Pt2Si (space group I4/mmm), +1% uniaxial strain along [110] / DFT (r2SCAN) / volume: 15.5 Å³ per atom [experimental value: unstrained Pt2Si (I4/mmm): volume 15.49 Å³/atom (diffraction)]
trigonal HfV$_{2}$C$_{2}$ (space group P3m1), lattice parameters set to HfTi$_{2}$C$_{2}$ values / PBEsol+DMFT / largest lasting moment of a d shell in the paramagnet: 0.618 μB / largest instantaneous moment of a d shell: 1.898 μB / mass enhancement of the quasiparticles: 1.515